DFT results

Formula & Symmetry & System & Method & Result & measured \\
\hline
W3MoSe8 & P-6m2 & - & r2SCAN+rVV10 & crystal density 8.57 g/cm3; energy relative to competing phases 1 meV per atom; E_coh 5.05 eV atom⁻¹ & - \\
CuIn4SbF20(001) surface & P-1 & against: GaN & band alignment (HSE06, as a correction to r2SCAN+rVV10) & HSE06 CBO vs. GaN -6.55 eV; HSE06 valence band offset (hole barrier) from GaN 6.06 eV; lower of the HSE06 electron and hole injection barriers from GaN -6.55 eV & - \\
B2 CoAl & Pm-3m & - & GGA-PBEsol & bulk modulus K 195 GPa & bulk modulus = 162 GPa \\
BaTi6O12 & R-3 & - & r²SCAN & bulk modulus K 148 GPa & - \\